Computed values

Task: estimate the HSE result for the Cd3Zn2S2Te3 (100) surface [Imm2] (4.3-Å-thick slab).
Answer: computed minimum direct band gap 2.161 eV

Q: What does HSE give for the Ge2Si (001) surface [P2_1] (hydrogen-terminated film, 11.7 Å thick)?
A: The computed minimum direct band gap is 1.848 eV and the E_surf with the bulk solid and H2 molecules as reference states is 0.345 J m⁻².

Task: estimate the HSE result for the Sr2Ag2PBi (11-20) surface [P3m1] (9.3-Å-thick slab).
Answer: computed minimum direct band gap 1.121 eV

Task: estimate the HISS result for Fr2TaOCl5 [I4mm].
Answer: computed minimum direct band gap 4.934 eV and hole effective mass (harmonic mean over directions) 2.365 m_0

Task: estimate the LDA result for the Cd4ZnSe5 (11-20) surface [R3m] (4.2-Å-thick slab).
Answer: computed minimum direct band gap 1.991 eV

Task: estimate the GGA-PBEsol result for a (11-20) surface slab of MgLa2HfO6 (about 11 Å thick, with selenium in place of the outermost oxygen).
Answer: computed minimum direct band gap 2.705 eV

Q: What does r2SCAN+rVV10 give for In2AlAsSb2 [I-4m2]?
A: The computed minimum direct band gap is 0.516 eV.

Q: What does r²SCAN give for the AgZnGaS3 (010) surface [Cm] (9.5-Å-thick slab)?
A: The computed minimum direct band gap is 2.244 eV.

Task: estimate the HSE result for the SrMg3SnN4 (010) surface [Cm] (5.2-Å-thick slab).
Answer: computed minimum direct band gap 0.490 eV

Q: What does BEEF-vdW give for the (110) surface of MgCu2SiS2Se2 [Fmm2] (5.5 Å film)?
A: The computed minimum direct band gap is 1.785 eV.

Q: What does HSE06@PBE give for SnO2 [Fd-3m]?
A: The computed minimum direct band gap is 3.649 eV.
As measured, SnO2 (rutile, P42/mnm) has a band gap of 3.7 eV.

Q: What does HSE03 give for SrCaZnP2 [Cmc2_1]?
A: The computed minimum direct band gap is 1.685 eV.

Task: estimate the LAK result for the NaIrS2 (11-20) surface [P-3m1] (9.1-Å-thick slab).
Answer: computed minimum direct band gap 0.621 eV

Q: What does HSE give for PbCN2 [Pnma]?
A: The computed minimum direct band gap is 2.894 eV.

Q: What does PBEsol+D3 give for a sheet of BiSeBr [P63mc] (3 layers)?
A: The computed minimum direct band gap is 1.140 eV.
Measurements on BiSeBr (Pnma) find a smallest direct gap of 1.54 eV (film, room-temperature photoluminescence peak).

Q: What does PBEsol+D3 give for the KInTe2 (100) surface [I4/mcm] (8.6-Å-thick slab)?
A: The computed minimum direct band gap is 1.623 eV.